Computed values

Crystal & Space group & Case & Method & Remark & Result & lab value \\
\hline
AlNaSiO$_{4}$ & #173 & - & GGA-PBE & - & harmonic mean of the directional hole effective masses 2.165 m0 & - \\
Sc$_{2}$BeP$_{2}$S & #187 & external pressure of 3 GPa & GGA-PBE & - & atomic volume 20.4 Å^3/atom & - \\
In$_{3}$Te$_{2}$S & #164 & (0001) in-plane biaxial strain of +0.75% & r2SCAN meta-GGA & - & lattice parameter a 4.316 Å; cell parameter along the c axis 10.33 Å; density 6.296 g/cm³; mean distance to the closest neighbouring atom 2.974 Å; minimum first-shell distance around S 2.893 Å; distance from S to its farthest first-shell neighbor 2.893 Å & - \\
MoTi$_{3}$N$_{2}$ & #44 & uniaxial strain ε = +1.5% along [001] & r2SCAN meta-GGA & - & atomic volume 12.6 Å^3/atom & - \\
Sb$_{2}$Ga$_{2}$PAs$_{3}$ & #6 & - & PET-OMat-S (machine-learned potential) & - & formation enthalpy -0.10 eV/atom & - \\
HfZrN$_{2}$ & #59 & - & r2SCAN meta-GGA & - & near-Fermi-level density of states (DOS, window half-width ≈ 0.2 eV) 0.260 states/eV per atom & - \\
SnNbTe$_{4}$ & #156 & - & rVV10 & - & near-Fermi-level density of states (DOS, window half-width ≈ 0.2 eV) 0.886 states/eV per atom & - \\
NiCo$_{2}$PtSi$_{8}$ & #160 & - & AM05 & - & calculated E$_{gap}$ 0.00 eV & - \\
Sc4YN5 & I4/mmm & -0.5% uniaxial strain along [001] & GGA-PBEsol & - & lattice parameter a 3.235 Å; cell parameter along the c axis 22.62 Å; density 4.751 g/cm³; mean distance to the closest neighbouring atom 2.206 Å; minimum first-shell distance around N 2.184 Å; distance from N to its farthest first-shell neighbor 2.371 Å & - \\
Nb$_{3}$HfN$_{4}$ & #25 & (010) in-plane biaxial strain of -0.75% & PET-MAD-S 1.6 (machine-learned potential) & - & atomic volume 10.7 Å^3/atom & - \\
Hf$_{2}$CaSrO$_{6}$ & #121 & (001) in-plane biaxial strain of -3.6% & HSE06@PBE & - & calculated minimum direct band gap 6.019 eV & - \\
Cu & - & - & GGA-PBEsol & - & atomic volume 11.4 Å^3/atom & volume = 11.81 Å³/atom (diffraction) \\
ZnSn$_{2}$CuO$_{4}$ & #99 & - & r2SCAN+rVV10 & doubtful & near-Fermi-level density of states (DOS, window half-width ≈ 0.2 eV) 0.304 states/eV per atom & - \\
wurtzite GaAs & #186 & uniaxial strain ε = +1.2% along [0001] & Tersoff (force field) & - & total energy per atom referenced to zero strain 1.009 meV/atom; σ$_{uniaxial}$ (tensile > 0) 1.198 GPa & - \\
GaB$_{2}$N$_{2}$As & #8 & (001) in-plane biaxial strain of +2.4% & GGA-PBEsol & doubtful & m$_{e}$* 0.35 m0 & - \\
CsCl-type RuSi & #221 & - & PET-OMat-S (machine-learned potential) & without LO-TO splitting & ω$_{max}$(Γ) 231 cm⁻¹ & - \\
Al$_{5}$W & #182 & - & r2SCAN meta-GGA & - & atomic volume 15.1 Å^3/atom & - \\
Cu2WS4 & - & sheet, +1% biaxial strain in its plane & r2SCAN meta-GGA & - & lowest optical phonon frequency at Γ (imaginary shown as negative) 91.34 cm⁻¹ & - \\
MgLu2O4 & I4/mmm & - & GGA-PBEsol & - & atomic volume 11.4 Å^3/atom & - \\
Al$_{2}$MgO$_{4}$ & #160 & (0001) in-plane biaxial strain of -1.5% & HSE06@PBE & - & calculated E$_{gap}$ 6.32 eV & - \\
Ti3AlC2 & P63/mmc & - & GGA-PBE & - & atomic volume 12.8 Å^3/atom & - \\
GaAlB$_{2}$N$_{4}$ & #38 & uniaxial strain ε = -1% along [001] & GGA-PBEsol & - & distance from Al to its farthest first-shell neighbor 1.848 Å; average transverse strain 0.301 % & - \\
Zn$_{2}$CdMgO$_{4}$ & #38 & +2.4% biaxial strain in (001), no Poisson relaxation & PBEsol+D3(BJ) & - & m$_{e}$* 0.16 m0 & - \\
InYN$_{2}$ & #123 & in the YScN$_{2}$ lattice & GGA-PBEsol & - & bulk elastic modulus 211 GPa & - \\